Calculated properties

theta-Al2Cu [I4/mcm] by EAM (force field) → average volume per atom 14.7 Å3/atom [expt.: volume = 14.96 Å³/atom (diffraction)]
HfRuPtSi2 [I-4m2] by DFT (PBE) → average volume per atom 15.6 Å3/atom
NbSiC2 [P3m1] by PET-OMat-S (machine-learned potential) → average volume per atom 12.5 Å3/atom
antifluorite Li2S [Fm-3m, No. 225] by PET-OMAD-S (machine-learned potential) → average volume per atom 15.0 Å3/atom [expt.: volume = 15.62 Å³/atom (diffraction)]